Calculated properties

Within GGA-PBEsol, BaLaPd2P2 (barium lanthanum palladium phosphide) (space group P-3m1, No. 164) (at a pressure of 6 GPa) is found to have a volume of 20.7 Å³/atom. In3NaP2Te2 (space group P-4m2, No. 115) ((001) biaxial strain, ε = -2%) was studied in r²SCAN, where its volume equals 30.7 Å³/atom. Within MS-PBEl, intermetallic TaCu (space group P4/nmm, No. 129) is found to have a volume of 14.9 Å³/atom. PbSnGeCSi8 (space group P1, No. 1) was studied in HISS, where its volume equals 20.2 Å³/atom. YMoB4 (yttrium molybdenum boride) (space group P6/mmm, No. 191) was studied in SCAN, where its volume equals 10.0 Å³/atom. Experimentally, YMoB4 (Pbam) has a volume of 10.51 Å³/atom (diffraction). Ga2BNAs2 (space group Cm, No. 8) was studied in PET-OMat-S (machine-learned potential), where its volume equals 16.2 Å³/atom. intermetallic ZnScIrPt (space group F-43m, No. 216) was studied in GGA-PBEsol, where its volume equals 15.0 Å³/atom. Within rVV10, Pt3SeS3Te2 (space group P3m1, No. 156) ((0001) biaxial strain, ε = +1.2%) is found to have a volume of 21.7 Å³/atom. rhombohedral dibismuth tritelluride was studied in PET-OMat-S+D3(BJ) (machine-learned potential), where its volume equals 33.8 Å³/atom. Measurements on it find a volume of 33.95 Å³/atom (diffraction). Within r²SCAN+D3(BJ)-ATM, SrZnSeO5 (space group C2/c) is found to have a volume of 12.1 Å³/atom. Ga2BiSbSe4Te2 (space group Cm) was studied in HSE06+D3(BJ), where its volume equals 25.4 Å³/atom. Within PET-OMat-S (machine-learned potential), Ga3AlN4 (space group Amm2) is found to have a volume of 11.5 Å³/atom. Within HSE12, intermetallic TiVW2 (space group P4/mmm, No. 123) is found to have a volume of 15.1 Å³/atom. Within HSE, intermetallic HfPtZn2 (space group F-43m, No. 216) is found to have a volume of 16.1 Å³/atom. PbK2GeBr6 (space group R3, No. 146) was studied in DFT-LDA (remark: doubtful: it relaxed to a cell whose proportions differ from the given one's by over 8%), where its volume equals 32.7 Å³/atom. Within OFR2, intermetallic MgRuPtAl (space group F-43m, No. 216) is found to have a volume of 14.0 Å³/atom. Within HISS, Mg2Hg2S3Se (space group R3m) (-1% biaxial strain in the (11-20) plane) is found to have a volume of 24.5 Å³/atom. CsCl-type RuTi (-4.5% uniaxial deformation along [111]) was studied in SevenNet-l3i5 (machine-learned potential), where its volume equals 14.5 Å³/atom. Experimentally, unstrained RuTi (Pm-3m) has a volume of 14.42 Å³/atom (diffraction). Within r²SCAN+rVV10, ZrRu6Si4 (zirconium ruthenium silicide) (space group P-6m2, No. 187) is found to have a volume of 14.0 Å³/atom. B4N2PAs (space group R3m, No. 160) (-1.5% uniaxial deformation along [0001]) was studied in GGA-PBEsol, where its volume equals 9.0 Å³/atom. LaAg5Ba2Se5S (space group Cm, No. 8) ((010) biaxial strain, ε = -1%) was studied in PET-OMat-S (machine-learned potential), where its volume equals 26.4 Å³/atom. orthorhombic silicon(IV) sulfide (+3% uniaxial deformation along [100]) was studied in rVV10 (remark: doubtful: it relaxed to a cell whose proportions differ from the given one's by over 8%), where its volume equals 24.5 Å³/atom. Experiment gives unstrained SiS2 (Ibam) a volume of 24.65 Å³/atom (diffraction). Within MACE-MPA-0 (machine-learned potential), CaAgO2 (calcium silver oxide) (space group P4/mmm, No. 123) is found to have a volume of 13.9 Å³/atom. Within GGA-PBEsol, BAl6Sb3As4 (space group C2/m) is found to have a volume of 19.2 Å³/atom.